Calculated properties

Hf2RhZn (P4/mmm) was studied in PET-OMAD-S (machine-learned potential), where its compression modulus equals 137 GPa.
Within PET-OMat-S (machine-learned potential), ScCoIr2B2 (Cccm) is found to have a compression modulus of 243 GPa.
Within PBEsol, SrMgPd2Zn2 (P-3m1) is found to have a compression modulus of 66 GPa.
Within PBEsol, GaVO4 (I-4) is found to have a compression modulus of 9 GPa.
Within PET-OMat-S (machine-learned potential), Hf4Nb4InGa (Cmmm) is found to have a compression modulus of 122 GPa.
Within PBEsol, Mo2CuRh (Pmm2) is found to have a compression modulus of 263 GPa.
V5Si (R-3m) was studied in SevenNet-0 (machine-learned potential), where its compression modulus equals 167 GPa.
potassium hexafluoroiodate (R-3) was studied in PBEsol, where its compression modulus equals 12 GPa.
Within PET-OMat-S (machine-learned potential), NbNi (P4/mmm) is found to have a compression modulus of 178 GPa.
Within PET-OMAD-S (machine-learned potential), TiCuAl2 (P4/mmm) is found to have a compression modulus of 114 GPa.
LaInSe2 (R3m) was studied in PBEsol, where its compression modulus equals 36 GPa.
CuAgGa4As2S4 (C222) was studied in PET-MAD-S 1.6 (machine-learned potential), where its compression modulus equals 67 GPa.
Within MACE-MPA-0 (machine-learned potential), Sc6Sn2N (P-3m1) is found to have a compression modulus of 69 GPa.
Within PET-OMAD-S (machine-learned potential), V4ZnGeC2 (P-6m2) is found to have a compression modulus of 166 GPa.
Within MACE-MPA-0 (machine-learned potential), TiNiSi (P-62m) is found to have a compression modulus of 165 GPa.
Cu2CdGeS2Te2 (C2) was studied in PBEsol, where its compression modulus equals 65 GPa.
Sn8CSi (I-4) was studied in HSE06, where its compression modulus equals 57 GPa.
Within PBEsol, Ca2ZnO3 (Cc) is found to have a compression modulus of 95 GPa.
In3Al3P5N (P3m1) was studied in PBEsol, where its compression modulus equals 82 GPa.
ZnCuP2O7 (P1) was studied in SevenNet-l3i5 (machine-learned potential), where its compression modulus equals 78 GPa.
Within PET-OMAD-S (machine-learned potential), BaMgPd2In2 (P-3m1) is found to have a compression modulus of 52 GPa.
ScInY2N4 (Cm) was studied in PBEsol, where its compression modulus equals 175 GPa.
Within HSE06, MgScInSi (Pmmm) is found to have a compression modulus of 70 GPa.
Within PBEsol, rock-salt CaSe (Fm-3m) is found to have a compression modulus of 52 GPa. Experimentally, it has a bulk modulus of 51 GPa (equation of state).